Simulation summary

- indium aluminum nitride InAl2N3 (Cmc21, orthorhombic), (001) biaxial strain, ε = +2%: PBE0@PBE calculated Eg (direct) 3.836 eV
- Mo2S3Se5W2 (P3m1, trigonal): PBE+D3(BJ) calculated Eg (direct) 1.103 eV
- Ga4S2SeTe (P3m1, trigonal), (0001) biaxial strain, ε = -1.6%: HSE06@PBE calculated Eg (direct) 1.032 eV
- barium iodide BaI2 (P-62m, hexagonal): GLLB-SC calculated Eg (direct) 5.391 eV
- wurtzite GaP, uniaxial strain ∥ [0001]: -2.4%: HSE06@PBE calculated Eg (direct) 1.897 eV [lab value: GaP (P63mc): band gap 2.19 eV (nanostructure, film, 10 K, photoluminescence excitation)]
- zirconium titanium oxide ZrTi3O8 (Cm, monoclinic), (100) biaxial strain, ε = +2.4%: DFT-PBE calculated Eg (direct) 2.914 eV
- lanthanum lutetium niobium oxide La2LuNbO7 (Ama2, orthorhombic): HSE06@PBE calculated Eg (direct) 5.025 eV
- Sn2GeSi (P-4m2), at 3 GPa: hybrid DFT (HSE06) calculated Eg (direct) 0.939 eV
- cesium lead tin bromide Cs2PbSnBr6 (P4/mmm, tetragonal), (110) biaxial strain, ε = -2.4%: PBE0 calculated Eg (direct) 2.238 eV
- tungsten molybdenum telluride WMoTe4, 2D slab: BLYP calculated Eg (direct) 1.173 eV
- scandium gallium aluminum nitride Sc4Ga3AlN8 (P3m1, trigonal): DFT (LDA) calculated Eg (direct) 2.351 eV
- magnesium tin oxide MgSnO2 (P4mm, tetragonal): HSE06@PBE calculated Eg (direct) 2.784 eV
- Al3As2GaP2 (Pm, monoclinic), uniaxial strain ∥ [001]: +2.4%: GW (G0W0@PBE) calculated Eg (direct) 2.001 eV
- cadmium zinc selenide CdZnSe2 (P-4m2, tetragonal): DFT (LDA) calculated Eg (direct) 0.674 eV [lab value: CdZnSe2 (alloy, F-43m): band gap 2.1 eV (experimental value quoted from Adachi's 2009 compilation)]
- GaInSeTe (R3m, rhombohedral), (0001) in-plane biaxial strain of +1.5%, no out-of-plane cell relaxation: B3LYP (remark: doubtful: the step to a band edge, which was taken from another method's bands, may not hold here) calculated Eg (direct) 0.454 eV
- S7SeZn8 (P3m1, trigonal): HSE06@PBE calculated Eg (direct) 2.754 eV
- rhombohedral BiAlO3 (R3c), -2.4% uniaxial strain along [0001]: HSEsol calculated Eg (direct) 3.980 eV
- K2AgGaF6 (Fm-3m): SCAN calculated Eg (direct) 2.546 eV
- strontium hafnium zirconium oxide Sr2HfZrO6 (P4/mbm, tetragonal): HSE06@PBE calculated Eg (direct) 5.684 eV
- monoclinic HNaO (P21/m, monoclinic), [001] axis strained by +1.6%, remaining dimensions unchanged: GLLB-SC calculated Eg (direct) 6.831 eV
- 3C-CSi, (111) biaxial strain, ε = +1%: hybrid DFT (HSE06) calculated Eg (direct) 5.656 eV [lab value: unstrained CSi (3C, F-43m): smallest direct gap 6.0 eV (298 K)]
- copper indium aluminum oxide Cu2InAlO4 (P-3m1, trigonal), (0001) biaxial strain, ε = +0.8%: HSE03 calculated Eg (direct) 3.067 eV
- HfO4Si (C2/m, monoclinic): HSE06@PBE calculated Eg (direct) 6.795 eV
- HfS2Se6Sn3, 2D slab, in-plane εxx = εyy = -1.5%: PBE0@PBE calculated Eg (direct) 1.556 eV